1. BiAsSe3 [R3m]: r2SCAN+rVV10 volume per atom 26.0 A^3/atom
2. NiU3O10 [P-1]: r2SCAN+U volume per atom 14.4 A^3/atom
3. CaV2O6 [C2/c]: r²SCAN volume per atom 16.0 A^3/atom
4. SmSF [P4/nmm]: r²SCAN volume per atom 17.2 A^3/atom [experiment: volume 17.29 Å³/atom (diffraction)]
5. Al2CS [I-42d]: r²SCAN volume per atom 15.2 A^3/atom
6. MgCrO4 [C2/m]: r²SCAN volume per atom 12.3 A^3/atom [experiment: volume 12.47 Å³/atom (diffraction)]
7. SrIn [Fdd2]: r²SCAN volume per atom 34.4 A^3/atom
8. Zn(H2PO2)2 [Pmma]: r2SCAN+rVV10 volume per atom 11.2 A^3/atom
9. Sr2Fe2O5 [Ima2]: r2SCAN+U volume per atom 13.6 A^3/atom [experiment: volume 13.57 Å³/atom (diffraction)]
10. wadeite (K2ZrSi3O9): r²SCAN volume per atom 14.2 A^3/atom [experiment: volume 13.95 Å³/atom (diffraction)]
11. T′-Sm2CuO4: r²SCAN volume per atom 13.1 A^3/atom
12. CoCl2·H2O [Pna21]: r2SCAN+U+rVV10 volume per atom 14.2 A^3/atom [experiment: CoH2Cl2O (Pnma): volume 14.71 Å³/atom (298 K, diffraction)]
13. Pd7P3 [R-3]: r²SCAN volume per atom 14.8 A^3/atom [experiment: Pd7P3 (R3): volume 14.60 Å³/atom (diffraction)]
14. BaFe2Se4 [I4/m]: r²SCAN volume per atom 26.1 A^3/atom
15. NiPSe3 [C2/m]: r2SCAN+rVV10 volume per atom 21.5 A^3/atom
16. CsAlMo2O8 [P-3m1]: r²SCAN volume per atom 18.1 A^3/atom [experiment: volume 17.87 Å³/atom (diffraction)]
17. NiZr6Cl15 [Im-3m]: r²SCAN volume per atom 24.6 A^3/atom
18. NbS2Br2 [C2/m]: r2SCAN+rVV10 volume per atom 24.3 A^3/atom
19. spinel Y2MgTe4: r2SCAN+rVV10 volume per atom 34.7 A^3/atom
20. KBe2(BO3)F2 [R32]: r²SCAN volume per atom 11.6 A^3/atom [experiment: volume 11.78 Å³/atom (diffraction)]
21. SrZrGe2O7 [C2]: r²SCAN volume per atom 13.9 A^3/atom
22. Ba2ScRuO6 [Fm-3m]: r²SCAN volume per atom 13.5 A^3/atom
23. ZrS [P4/nmm]: r²SCAN volume per atom 18.0 A^3/atom [experiment: volume 19.88 Å³/atom (diffraction)]
24. ordered BaSe0.8S0.2 [Immm]: r2SCAN+rVV10 volume per atom 35.4 A^3/atom
25. Hf3GaC2 [P6_3/mmc]: r²SCAN volume per atom 15.0 A^3/atom
26. LiTiSi2O6 [C2/c]: r2SCAN+U volume per atom 10.7 A^3/atom
27. Sr7Nb6O21 [R-3]: r²SCAN volume per atom 13.3 A^3/atom [experiment: volume 13.20 Å³/atom (diffraction)]
28. Ag2HgSnTe2Se2 [Fmm2]: r2SCAN+rVV10 volume per atom 30.4 A^3/atom
29. Sr2InTaO6 [P21/c]: r²SCAN volume per atom 13.4 A^3/atom [experiment: volume 13.35 Å³/atom (diffraction)]
30. RbLiO [Pnma]: r²SCAN volume per atom 16.9 A^3/atom [experiment: volume 17.11 Å³/atom (diffraction)]
31. ZnMo2O7 [P21]: r²SCAN volume per atom 18.1 A^3/atom
32. Y2HfO5 [Pnma]: r²SCAN volume per atom 13.7 A^3/atom